First-principles data

Cd$_{2}$MgSeSTe (Cm) / vdW-DF-cx (remark: doubtful: it includes the strain energy of another functional's geometry) / alloy formation enthalpy from the Imm2 parent compounds MgCd$_{2}$S$_{2}$Te and MgCd$_{2}$Se$_{2}$Te 1.096 meV atom⁻¹
chalcopyrite ZnGeAs2 (I-42d), +3.6% biaxial strain in the (110) plane, other dimensions held / r2SCAN+D3(BJ) / calculated band gap 0.2 eV; vs measured: unstrained ZnGeAs2 (chalcopyrite, I-42d): band gap = 1.15 eV (300 K)
GaGe (P4/nmm), with the lattice vectors of SnGe / r2SCAN meta-GGA (remark: doubtful) / average DOS within approximately ±0.2 eV of the Fermi level 0.428 states/eV per atom / avg. Fermi velocity v$_{F}$ 10.38 10⁵ m/s
Sn$_{2}$Te (P6$_{3}$/mmc) / rev-vdW-DF2 / average DOS within approximately ±0.2 eV of the Fermi level 0.492 states/eV per atom
Mo$_{3}$S$_{2}$Se$_{3}$Te (Cm) / r2SCAN+D3(BJ) / calculated smallest direct gap 1.316 eV
Co$_{3}$Ge (Pm$\bar{3}$m) / DFT-LDA / average DOS within approximately ±0.2 eV of the Fermi level 1.539 states/eV per atom / avg. Fermi velocity v$_{F}$ 1.803 10⁵ m/s / spin polarization near E$_{F}$ -34.74 % / largest local magnetic moment (spin contribution) 0.378 μ_B
NbHfGe$_{2}$ (R$\bar{3}$m) / r2SCAN meta-GGA / ΔE$_{f}$ -0.4 eV per atom
Ga$_{3}$In$_{2}$As$_{4}$Sb (R3m) / SG4 / average volume per atom 26 Å3/atom
In$_{4}$Pt (Pm$\bar{3}$m) / HISS+SOC / average DOS within approximately ±0.2 eV of the Fermi level 0.443 states/eV per atom
GaV (Cmmm) / DFT-LDA (remark: without LO-TO splitting) / highest optical phonon frequency at Γ 294 cm-1
Al$_{3}$GaAs$_{3}$Sb (P3m1), (0001) plane strained biaxially by +2.4% / HSE06 hybrid DFT (remark: without LO-TO splitting) / highest optical phonon frequency at Γ 368 cm-1
MoO2 (P42/mnm), on the lattice of VO2 / PET-OMat-S (machine-learned potential) (remark: doubtful: it relaxed to a cell whose proportions differ from the given one's by over 8%; without LO-TO splitting) / highest optical phonon frequency at Γ 847 cm-1; vs measured: MoO2 (monoclinic, P21/c): highest zone-centre phonon = 740 cm⁻¹ (film, Raman spectroscopy)
Al$_{2}$Cu$_{2}$S$_{3}$Te (C2) / DFT (PBEsol) / electron band mass 0.22 m0
SnGe$_{2}$Si$_{5}$ (I$\bar{4}$2m) / MN15-L / calculated smallest direct gap 0.869 eV
ReWTa$_{4}$ (P4/mmm) / HSEsol / average volume per atom 17 Å3/atom
MgGeP2O8 (C2/m) / revTPSS (remark: doubtful) / direction-averaged hole mass m$_{h}$ (harmonic mean) 1.824 m0